Calculated properties

formula & space group & case & method & remark & atomic volume [Å^3/atom] & observed \\
\hline
MnMoIr6 & P-6m2 & 1 + 1 superlattice & PET-OMat-S (machine-learned potential) & - & 14 & - \\
Co2HfSi2 & I4/mmm & - & r²SCAN & - & 13 & - \\
Ba2CoGe & R3m & - & PBEsol & - & 33 & - \\
Ta$_5$VPd$_2$ & #115 & - & PBEsol & - & 16 & - \\
SrNi3 & R-3m & - & PET-OMat-S (machine-learned potential) & - & 18 & - \\
Cu3Ni3Li2 & R-3m & 2 + 2 superlattice & MACE-MPA-0 (machine-learned potential) & - & 12 & - \\
ordered Ta$_{1.5}$Nb$_{1.5}$Zn & #148 & superlattice, 2/2 stacking & r²SCAN & - & 17 & - \\
chalcopyrite CuAlS$_2$ & - & - & BEEF-vdW & - & 19 & volume 18.38 Å³/atom (diffraction) \\
TiPtSi$_2$ & #63 & - & SevenNet-0 (machine-learned potential) & doubtful: it relaxed to a cell whose proportions differ from the given one's by over 8% & 16 & - \\
ZnHfO$_3$ & #161 & - & PBEsol & doubtful: two programs disagree under PBEsol & 12 & - \\
Nb4Co6SiGe & P-3m1 & 1 + 1 superlattice & PBEsol & - & 13 & - \\
Na4SiGeO6 & Cm & 2 + 2 superlattice & r²SCAN & - & 13 & - \\
LuScSe$_4$ & #129 & superlattice, 2/2 stacking & PBEsol & - & 20 & - \\
BaCaCuZn₄Ge₃ & Pmm2, #25 & (1,1) superlattice & PET-OMAD-S (machine-learned potential) & - & 19 & - \\
Ta2Nb2C3 & R-3m & 2 + 2 superlattice & PET-OMat-S (machine-learned potential) & - & 13 & - \\
Cu₂MoTaTi₂ & P2₁/m, no. 11 & (2,2) superlattice & r2SCAN+SOC & - & 15 & - \\
GeC & #65 & - & PET-MAD-S 1.6 (machine-learned potential) & - & 16 & - \\
BaSrCaMgCd$_2$Sb$_2$As$_2$ & #8 & superlattice, 1/1 stacking & MACE-MPA-0 (machine-learned potential) & - & 29 & - \\
ScInTeSe & #6 & superlattice, 1/1 stacking & PBEsol & - & 25 & - \\
ordered NbMo$_{2.5}$W$_{2.5}$ & #10 & superlattice, 1/1 stacking & PBEsol & - & 16 & - \\
ordered LaZr$_{0.5}$Ti$_{0.5}$Si & #115 & - & MACE-MPA-0 (machine-learned potential) & - & 23 & - \\
Mn2FeIr2CoAl2 & P-4m2 & - & PBEsol & - & 12 & - \\
MgCuAgSnTe$_4$ & #3 & superlattice, 2/2 stacking & PBEsol & - & 31 & - \\
TiPtIn & P63/mmc & - & r²SCAN & - & 17 & - \\